crystal & symmetry & case & measured & method & remark & result \\
\hline
NbSiC$_2$ & P3m1 & - & - & PET-OMAD-S (machine-learned potential) & without LO-TO splitting & ω$_{max}$(Γ) 789 cm-1 \\
Ti2SSe3 & - & sheet & - & DFT (LDA) & - & vacuum work function 5.6 eV \\
TaMo$_3$S$_8$ & Pmm2 & -2.4% strain along the [001] axis, no transverse cell relaxation & - & DFT-PBE & - & density of states within about 0.4 eV of the Fermi energy 0.230 states/eV per atom \\
ScGaAl$_2$Se$_6$ & R3 & - & - & DFT (r2SCAN) & - & crystallographic density D$_x$ 4.903 g/cc; mean nearest-neighbor separation 2.545 Å; lattice parameter along the a axis 6.536 Å; cell length c 17.64 Å; ⟨d⟩ from the Se site to its 4 NNs 2.613 Å \\
Ti$_5$NbN$_6$ & P$\bar{3}$m1 & under uniaxial strain of +2.25% in the [1$\bar{1}$00] direction & - & GFN1-xTB (tight binding) & - & strain energy 4.466 meV atom⁻¹; axial stress under uniaxial loading (tensile positive) 6.575 GPa \\
AuCrO2 & C2/m & - & - & DFT-PBEsol & - & lattice parameter along the a axis 5.019 Å; b-axis lattice constant 2.979 Å; cell length c 6.397 Å; crystallographic density D$_x$ 10.07 g/cc; mean nearest-neighbor separation 2.003 Å; lattice parameter β (conventional cell) 104.4 degrees \\
Zr$_2$CSe MAX phase & - & - & - & DFT-PBEsol & - & density of states within about 0.2 eV of the Fermi energy 0.191 states/eV per atom \\
ordered Mg$_{0.5}$Zn$_{0.5}$Al$_2$O$_4$ & F$\bar{4}$3m & - & - & PBE0@PBE & - & calculated E$_g$ (direct) 7.136 eV \\
ordered In$_{0.4}$Ga$_{0.6}$As & Imm2 & biaxial ε$_∥$ = -2.4%, (001) plane & - & DFT (r2SCAN) & - & strain energy 9.717 meV atom⁻¹; mean in-plane stress σ$_∥$ (positive = tensile) -2.670 GPa \\
TaNbC2 & R-3m & at 1.5 GPa & - & AM05 & - & mean atomic volume 11 Å^3/atom \\
monoclinic Li$_2$MnO$_3$ & - & - & ordered moment = 2.29 μB (for Mn, roughly, at 10 K, by neutron diffraction, on a single crystal) & PBE+U & - & highest spin moment of any atom 3.090 Bohr magnetons \\
Nb2AsP & Cm & +2% uniaxial strain along [001], other dimensions held & - & DFT-PBEsol & - & mean nearest-neighbor separation 2.554 Å; shortest As nearest-neighbour distance 2.601 Å; longest As bond length in the first coordination shell 2.639 Å \\
rhombohedral bismuth ferrite & R3c & - & volume = 12.48 Å³/atom (diffraction) & DFT-PBE & - & mean atomic volume 13 Å^3/atom \\
CdSiO3 & C2/m & - & CdSiO3 (P21/c): volume = 12.62 Å³/atom (293 K, diffraction) & DFT-PBE & - & mean atomic volume 11 Å^3/atom \\
RuCo & Cmmm & - & - & DFT-PBE & - & density of states within about 0.2 eV of the Fermi energy 1.587 states/eV per atom; mean Fermi velocity ⟨v$_F$⟩ 3.390 10⁵ m/s; spin polarization around the Fermi energy -20.55 %; highest spin moment of any atom 1.715 Bohr magnetons \\
2H-MoTe2 & P63/mmc & +1.5% biaxial strain in the (0001) plane, other dimensions held & - & GLLB-SC & doubtful & average electron effective mass 0.54 m0 \\